Calculated properties

Ru9Co (P-6m2) | DFT (PBEsol) | unit-cell edge length a 2.680 Å | c 20.98 Å | D_calc 12.32 g cm⁻³ | mean distance to the closest neighbouring atom 2.597 Å
SrMg5Ga2 (Immm) | PET-OMAD-S (machine-learned potential) | VRH shear modulus G 24.22 GPa | VRH Young's modulus 59.67 GPa | VRH Poisson's ratio 0.232 | longitudinal sound velocity v_l (polycrystalline) 4.758 km s⁻¹ | v_t (polycrystal) 2.811 km s⁻¹ | Debye temperature (elastic) 323.2 K
AgCd2InSe4 (No. 121) | GW (G0W0@PBE) | calculated lowest direct band-gap energy E_dir 0.826 eV
V3SnO8 (No. 3), biaxially strained by +2.25% in the (100) plane | rSCAN | net magnetization 0.25 μ_B/atom
D019 Ti3In (No. 194), -0.5% [1-100] uniaxial strain | SevenNet-l3i5 (machine-learned potential) | total energy per atom referenced to zero strain 0.060 meV atom⁻¹ | uniaxial stress (+ tensile, − compressive) -0.232 GPa
C18H22Al2O4Se2 (No. 2), at 2 GPa | HSE06+D3 | unit-cell edge length a 6.953 Å | unit-cell edge length b 7.752 Å | c 9.325 Å | D_calc 1.841 g cm⁻³ | mean distance to the closest neighbouring atom 1.183 Å | distance from selenium to the closest atom in its first coordination shell 1.886 Å; vs experimental value: C18H22Al2O4Se2 (P-1): a = 7.582, b = 7.859, c = 9.786 Å (single crystal, 163 K, single-crystal X-ray diffraction, on the paper's own axes)
Ta11NbCr4 (No. 221), +2% uniaxial deformation along [111], cell otherwise fixed | DFT (PBEsol) | density of states N(E) averaged over approximately E_F ± 0.4 eV 1.232 states/eV per atom | total energy per atom referenced to zero strain 5.135 meV atom⁻¹ | uniaxial stress (+ tensile, − compressive) 5.201 GPa
FeNi9Cu2 (P4/mmm), -2.4% uniaxial strain along [001] | DFT (r2SCAN) | unit-cell edge length a 3.546 Å | c 10.22 Å | D_calc 9.186 g cm⁻³ | mean distance to the closest neighbouring atom 2.455 Å | distance from iron to the closest atom in its first coordination shell 2.454 Å | maximum distance from Fe to its first-shell neighbors 2.508 Å
LaB4C4 (No. 187) | hybrid DFT (HSE06) | calculated E_gap 0.00 eV
Pb2Zn3STe4 (No. 160), lattice fixed to that of Cd2Zn3STe4 | DFT (PBEsol) (remark: doubtful) | average electron effective mass 0.35 m_e
Hf6ZnAl5 (No. 65) | DFT (PBEsol) | heat of formation -0.33 eV per atom
FeCo9Pt2 (No. 156) | PET-OMat-S (machine-learned potential) | elastic stiffness c44 74.18 GPa | VRH Poisson's ratio 0.266 | longitudinal sound velocity v_l (polycrystalline) 5.036 km s⁻¹ | v_t (polycrystal) 2.843 km s⁻¹ | Debye temperature (elastic) 412.4 K
Hf3Zr2VN6 (No. 156) | DFT (LDA) | density of states N(E) averaged over approximately E_F ± 0.4 eV 0.417 states/eV per atom
AlTe3 (No. 63) | r2SCAN+D3(BJ) | calculated E_gap 0.00 eV
In3AuAl3Ge2 (P-62m), -2.4% biaxial strain in the (10-10) plane | hybrid DFT (HSE06) | density of states N(E) averaged over approximately E_F ± 0.2 eV 0.298 states/eV per atom | ⟨σ_∥⟩ (tension positive) -2.005 GPa
CdHgS2 (Pna21), +1.5% biaxial strain in the (001) plane | Stillinger-Weber (force field) | average volume per atom 25.5 A^3/atom
TiHfZrTaSe8 (No. 8), at 2 GPa | optB88-vdW | calculated E_gap 0.00 eV
KLaTe4 (P4/nbm) | MGGAC | hole effective mass (harmonic mean over directions) 0.474 m_e
MgMnO3 (No. 63) | SevenNet-0 (machine-learned potential) (remark: not the ground state) | lowest zone-centre optic mode frequency (negative when imaginary) -75.32 cm^-1
SnNbMoS6 (No. 156) | r2SCAN+rVV10 | density of states N(E) averaged over approximately E_F ± 0.2 eV 0.369 states/eV per atom
CaNiO2 (P4/mmm), at 8 GPa | PBEsol+SOC (remark: doubtful) | maximum atom-resolved spin moment 0.323 Bohr magnetons
C16H4F6P2S2 (No. 2) | DFT (LDA) | hole effective mass (harmonic mean over directions) 2.924 m_e
NiAs-type NbS | DFT (r2SCAN) | density of states N(E) averaged over approximately E_F ± 0.2 eV 0.659 states/eV per atom | ⟨v_F⟩ 5.353 10⁵ m/s
Co5Al (P4/mmm) | PET-OMat-S (machine-learned potential) | average volume per atom 11.2 A^3/atom
UAu2Sn (No. 166) | LDA (VWN) | net magnetization 0.00 μ_B/atom
Rh2NiSe6 (No. 12) | DFT (PBEsol) | D_calc 7.442 g cm⁻³ | mean distance to the closest neighbouring atom 2.427 Å | unit-cell edge length a 18.35 Å | unit-cell edge length b 3.684 Å | c 4.875 Å | ∠(a, c) of the conventional cell 90.41 deg
Cu2CrSe4 (Aem2) | r2SCAN+rVV10 | net magnetization 0.13 μ_B/atom
Sc5Ag4Al (P4/mmm), +1.5% biaxial strain in the (100) plane | TM | density of states N(E) averaged over approximately E_F ± 0.2 eV 0.740 states/eV per atom
Ir3Ni (No. 123), lattice fixed to that of Pt3Ni | DFT (r2SCAN) | density of states N(E) averaged over approximately E_F ± 0.2 eV 1.192 states/eV per atom | ⟨v_F⟩ 3.970 10⁵ m/s
Sn2Si2CGe3 (No. 35) | MS-PBEl | density of states N(E) averaged over approximately E_F ± 0.2 eV 0.128 states/eV per atom
B2AsSb (No. 160) | DFT (PBEsol) | v_t (polycrystal) 4.184 km s⁻¹ | Debye temperature (elastic) 547.6 K
TiZr3S4Se4 (No. 156), +0.5% [1-100] uniaxial strain | HSEsol | calculated E_gap 0.84 eV